When ScCo<sub>2</sub> (Fd-3m) is calculated with DFT-r2SCAN, the mean atomic volume is 13.7 Å3/atom. Measurements on ScCo2 (Fd-3m) find a volume of 13.63 Å³/atom (diffraction). We ran r²SCAN (on a learned potential's structures, which DFT didn't relax again where its forces were small, with any size correction from that potential's own relaxations) on Sr<sub>4</sub>Ru<sub>2</sub>O<sub>9</sub> (P321) and found that its E<sub>m</sub> (Cu_i, lowest-barrier path) is 2.079 eV.